r2SCAN+rVV10, at 0 K, by one route gives příbramite (CuSbSe₂) [Pnma] a spontaneous polarization of 0.0 μC/cm².
r2SCAN predicts that C14 Laves phase Na2Ba [P63/mmc] has an atomic volume of 47.1 Å³/atom. Measurements on it find a volume of 47.33 Å³/atom (diffraction).
r2SCAN predicts that Ni4BeB4 [C2/c] has a magnetization M of 0.00 μ_B/atom.
PBEsol predicts that NiCu₄Al₂ [R3̄m] (wavelength: 800, thickness: 10) has a CIE 1976 colour parameter b* of 7, a C* (CIE L*C*h) of 12, a planar-surface α_s of 30 %, a luminous transmittance in daylight (10 nm film) of 44 %, a width of the hyperbolic energy window of 0.00 eV and a difference in reflectivity between polarization directions at a wavelength of 800 nm of 6 points.